{"formula": "Na2CdGeO4", "sg": "I-4, tetragonal", "xc": "MACE-MPA-0 (machine-learned potential)", "elastic stiffness c44 [GPa]": 38.58, "polycrystalline Poisson's ratio ν (Hill average)": 0.344, "longitudinal sound speed in the polycrystalline material [km/s]": 4.777, "polycrystalline transverse sound velocity [km/s]": 2.327, "Debye characteristic temperature from elastic data [K]": 314.3}
{"formula": "Ti4SnC2Se", "sg": "P-6m2, hexagonal", "case": "at a pressure of 10 GPa", "xc": "PET-OMAD-S (machine-learned potential)", "mean atomic volume [Å^3/atom]": 13.0}
{"formula": "Heusler TiNi2Ga", "sg": "Fm-3m, cubic", "xc": "r2SCAN+SOC", "density of states within about 0.2 eV of the Fermi energy [states/eV per atom]": 0.793}
{"formula": "Cs2AgRhCl6", "sg": "Fm-3m, cubic", "xc": "r2SCAN meta-GGA", "formation energy per atom [eV/atom]": -1.43}
{"formula": "Hf2V3Os", "sg": "R-3m", "xc": "SCAN", "mean atomic volume [Å^3/atom]": 15.8}
{"formula": "C4H12Al2B12Cl12", "sg": "P2_1/c, monoclinic", "xc": "r2SCAN+D4", "mean atomic volume [Å^3/atom]": 15.4, "measured": "volume = 15.47 Å³/atom (100 K, diffraction)"}
{"formula": "CeNi2In", "sg": "Fm-3m, cubic", "xc": "DFT (PBEsol)", "wavenumber of the lowest-lying optical phonon at the Brillouin zone centre (negative if imaginary) [cm^-1]": -61.02}
{"formula": "Rh2CoGe", "sg": "I4/mmm, tetragonal", "xc": "AM05", "magnetic moment per atom [μB/atom]": 0.54}
{"formula": "HfWO4", "sg": "C2/m, monoclinic", "xc": "HSE06 hybrid DFT", "remark": "doubtful: a missing or small moment may come from starting with too little spin, or none", "calculated Eg [eV]": 0.45}
{"formula": "MgGeS3", "sg": "Pnma, orthorhombic", "xc": "DFT-LDA", "directionally averaged hole effective mass (harmonic mean) [m0]": 0.301}
{"formula": "PbPr2Sc2O7", "sg": "I4/mmm, tetragonal", "case": "at a pressure of 2 GPa", "xc": "r2SCAN meta-GGA", "largest atomic spin magnetic moment [Bohr magnetons]": 1.811}
{"formula": "KLaAs", "sg": "Imm2", "case": "at 2 GPa", "xc": "revTPSS", "density of states within about 0.2 eV of the Fermi energy [states/eV per atom]": 0.585}
{"formula": "Fe2Cu4SeS3", "sg": "Cm, monoclinic", "case": "lattice fixed to that of Fe2Pd4SeS3", "xc": "HSE06 hybrid DFT", "remark": "doubtful: the run may have ended in a false, metastable or unconverged electronic or spin state", "density of states within about 0.2 eV of the Fermi energy [states/eV per atom]": 0.251}
{"formula": "Hf2ZrSe5Te", "sg": "P3m1, trigonal", "xc": "rMS-RPBEl", "remark": "doubtful: it includes the strain energy of another functional's geometry", "formation energy per atom [eV/atom]": -1.21}
{"formula": "Hf4NbVSe6Te6", "sg": "P1, triclinic", "xc": "r2SCAN+rVV10", "mean atomic volume [Å^3/atom]": 27.2}
{"formula": "SrNbNO2", "sg": "P4mm, tetragonal", "xc": "PBEsol+DMFT", "largest screened d-shell local moment in the paramagnetic phase [Bohr magnetons]": 0.000, "largest equal-time local magnetic moment of any d shell [Bohr magnetons]": 1.454}